Simulation summary

Compound & Space group & Case & Method & Remark & Result & experimental value \\
\hline
SnBiSbTe4 & R3m & 2D form, 1L nanosheet & revTPSS & doubtful & E_vac − E_CBM 4.28 eV & - \\
KPt2S3 & R-3m & neutral interstitial Pt (Pt_i), cell size N_atoms = 24 & r2SCAN & - & largest atomic shift in the host crystal 0.470 angstrom & - \\
GeSe2 (germanium diselenide) & Fdd2 & - & HSE06@PBE & - & computed E_gap 2.39 eV & GeSe2 (amorphous, glass): optical gap 2.24 eV (approximate) \\
CsRbGeF6 & F-43m & - & PBE & - & bulk modulus K 15 GPa & - \\
TiSnSe4 & P-3m1 & - & optB88-vdW & - & density of states within about 0.4 eV of the Fermi energy 0.273 states/eV per atom & - \\
(0 0 1) NaCl-type sodium bromide surface & - & film thickness 15.1 Å & HSE06@PBE & - & E_vac − E_CBM 2.00 eV & NaBr (Fm-3m): electron affinity 0.4 eV (experimental parameter quoted from the review by Poole et al.) \\
ZnCdSn2As2P2 & P1 & - & PET-OMat-S (machine-learned potential) & - & aggregate shear-wave velocity VS 2.421 km s⁻¹; θD from the mean sound velocity 269.8 K & - \\
ferroelectric LiNbO3 & R3c & (11-20) surface, 10.3 Å film & PBEsol & - & E_vac − E_CBM 3.86 eV & LiNbO3 (R3c): electron affinity 1.5 eV \\
rock-salt indium arsenide & Fm-3m & - & PBEsol & - & lattice parameter a 5.642 angstrom; mass per unit volume 7.016 g/cm^3; average nearest-neighbor distance 2.821 angstrom; shortest nearest-neighbor distance 2.821 angstrom & InAs (zincblende, F-43m): density 5.667 g/cm³ \\
Al4In4Sb7As & Fmm2 & - & PBEsol & - & computed E_gap 0.40 eV & - \\
Ca2PbO4 (calcium plumbate) & Pbam & (0 1 0) surface plane, film thickness 5.0 Å & PBE+D3 & doubtful: it includes the strain energy of another functional's geometry & surface energy per unit area 1.40 J/m² & - \\
Sn2GeSeTe2 & P3m1 & neutral interstitial Se (Se_i), relative to the pure elements, supercell of 24 atoms & rSCAN & doubtful: it includes the strain energy of another functional's geometry & formation energy 1.41 eV & - \\
zinc-blende InSb & F-43m & (110) surface, 6.9 Å film & rev-vdW-DF2 & - & E_vac − E_VBM 4.75 eV & ionisation energy 4.77 eV (single crystal, (110) face, 300 K, p-type, 5e14 cm-3, photoelectric emission) \\
(1 0 0) KNi2Se2 surface & I4/mmm & film thickness 5.8 Å & r2SCAN & - & density of states within about 0.2 eV of the Fermi energy 1.058 states/eV per atom & - \\
BiSbSeTe2 & R3m & - & SevenNet-l3i5+D3(BJ) (machine-learned potential) & - & bulk modulus K 43 GPa & - \\
(1 0 0) Ti2Co4AgAl surface & Cmmm & film thickness 6.0 Å & PET-OMat-S (machine-learned potential) & - & surface energy per unit area 2.05 J/m² & - \\
Sr2MgWO6 (strontium magnesium tungstate) & I4/m & neutral W on the Mg site (W_Mg), cell size N_atoms = 40 & HSE06 & doubtful: the moment doesn't fit the electron count, so bands are partly filled on this k-mesh & computed largest energy gap near the Fermi level 2.971 eV; computed ε(lowest unoccupied) − ε(highest occupied) 0.000 eV; total magnetization of the cell 1.5 μ_B; maximum local spin moment 0.722 μ_B & undoped Sr2MgWO6 (I4/m): optical gap 3.6 eV (onset of absorption, approximate) \\
ferroelectric LiTaO3 & R3c & Mg substituting for Li, 1 in 8 & PET-OMat-S+D3(BJ) (machine-learned potential) & - & energy of substitution -0.66 eV & - \\
(0 1 0) Ta2MoCN2 surface & Amm2 & film thickness 18.2 Å & r2SCAN & - & surface energy per unit area 3.52 J/m² & - \\
(10-10) L11 PtCu surface & R-3m & film thickness 5.5 Å & PBE & - & density of states within about 0.2 eV of the Fermi energy 0.861 states/eV per atom & - \\
(0 1 0) GaAl2P3 surface & Imm2 & film thickness 5.8 Å & HSE06@PBE & - & computed minimum direct band gap 1.433 eV & - \\
(0 0 1) Ta2VC3 surface & Immm & film thickness 18.6 Å & PBE & - & work function Φ 4.06 eV & - \\
ordered K2Se0.25S0.75 & Pm-3m & - & r2SCAN & - & θD from the mean sound velocity 225.4 K & - \\
(10-10) HfZr2CN2 surface & P-3m1 & film thickness 11.2 Å & PBEsol & - & surface energy per unit area 2.96 J/m² & - \\
Cs2Ni3Se4 & Fmmm & - & SevenNet-0 (machine-learned potential) & - & mean atomic volume 27.9 A^3/atom & - \\
Sc6YGa3N10 & Amm2 & - & PET-MAD-S 1.6 (machine-learned potential) & doubtful: the cell and its end members may not have kept one structure & mixing energy relative to Sc3Ga2N5 and Sc3Y2N5 in the I4/mmm structure 50.4 meV/atom & - \\
(0 1 0) WMoGe2Si2 surface & Amm2 & film thickness 4.6 Å & revPBE & - & work function Φ 4.34 eV & - \\
(1 0 0) Ca2Au2Pb surface & P4/mbm & film thickness 3.9 Å & PBE+D3(BJ) & doubtful & density of states within about 0.2 eV of the Fermi energy 0.568 states/eV per atom & - \\
(0001) phenacite-type germanium nitride surface & - & film thickness 4.7 Å & r2SCAN & doubtful: it includes the strain energy of another functional's geometry & surface energy per unit area 2.35 J/m² & - \\
Ga7P4Sb3 & R3 & - & PET-OMAD-S (machine-learned potential) & - & bulk modulus K 64 GPa & - \\
FeNbO2Se2 & P2/m & 2D form, thickness of 2 layers & LDA & - & density of states within about 0.2 eV of the Fermi energy 0.678 states/eV per atom; spin polarization ratio near the Fermi energy -37.59 %; maximum local spin moment 2.704 μ_B & - \\
alpha-sodium aluminate & - & neutral Al vacancy (V_Al), +1.2% biaxial epitaxial strain on (0001) (ordered-phase indexing), 28-atom simulation cell & PBE & - & total magnetization of the cell 3 μ_B; maximum local spin moment 0.242 μ_B & - \\